Computed values

1. Hg4ZnSeTe4 in R3m, +1% uniaxial strain along [0001]: PBE0-1/3 calculated smallest direct gap 1.018 eV
2. BeTe in F-43m, +4.5% shear strain between [110] and [001]: DFT (PBEsol) calculated smallest direct gap 3.068 eV; vs observed: unstrained BeTe (F-43m): smallest direct gap 4.1 eV (298 K)
3. RbCoC4O4 in I-4: DFT (PBEsol) calculated smallest direct gap 4.088 eV
4. Ag3PSe4 in Pmn21, +1.6% biaxial strain in the (100) plane: MS0 calculated smallest direct gap 0.927 eV
5. wurtzite GeC: HSE06@PBE calculated smallest direct gap 3.964 eV
6. ordered InP0.5As0.5 in Pm, +1.5% biaxial strain in the (100) plane: HSE06 hybrid DFT calculated smallest direct gap 0.696 eV
7. argyrodite Li6PO5Cl: r2SCAN meta-GGA calculated smallest direct gap 6.411 eV
8. BiSbS3 in C2/m: GW (G0W0 from HSE06) calculated smallest direct gap 1.850 eV
9. AgAlGeS4 in I-4, -2% uniaxial strain along [001]: TASK calculated smallest direct gap 3.009 eV
10. Li3SbS3 in R-3, +2% biaxial strain in the (0001) plane, other dimensions held: HSE06 hybrid DFT calculated smallest direct gap 3.032 eV
11. C12H4F4Cl2O2 in P-1: DD-RSH-CAM calculated smallest direct gap 4.683 eV
12. CsLaCdS3 in Cmcm: CAM-B3LYP calculated smallest direct gap 6.554 eV
13. SiO2 in P6222, +1.2% uniaxial strain along [0001]: M05-2X calculated smallest direct gap 10.87 eV; vs observed: unstrained SiO2 (P42/mnm): optical gap 8.75 eV (single crystal, 290 K, optical absorption threshold)
14. MgZrSi2O7 in C2: r2SCAN meta-GGA calculated smallest direct gap 5.087 eV
15. Ge4Sb2S7 in R-3m: vdW-DF-cx calculated smallest direct gap 0.370 eV
16. ScIn3S6 in R-3, -1% biaxial strain in the (10-10) plane: HSE06 hybrid DFT calculated smallest direct gap 2.301 eV
17. C18F12 in C2/c: DFT-LDA calculated smallest direct gap 2.348 eV
18. Cs3InF6 in I4/mmm, on the lattice of Cs3TlF6: vdW-DF-cx calculated smallest direct gap 5.134 eV
19. SnZnO2 in P21/m, at 10 GPa: rev-vdW-DF2 (remark: doubtful) calculated smallest direct gap 1.014 eV
20. Ga4Ge4Te3S in Pm: HSE12 calculated smallest direct gap 1.160 eV
21. Zn2ScPN4 in I-4, on the lattice of Zn2GaPN4: optB88-vdW calculated smallest direct gap 3.209 eV
22. C7H9NO2S in P1, at 2 GPa: SCAN+rVV10 calculated smallest direct gap 4.224 eV
23. rhombohedral KNbO3: HSE06 hybrid DFT calculated smallest direct gap 4.877 eV
24. BeCl2 in Ibam, on the lattice of BeBr2: DFT-LDA calculated smallest direct gap 6.297 eV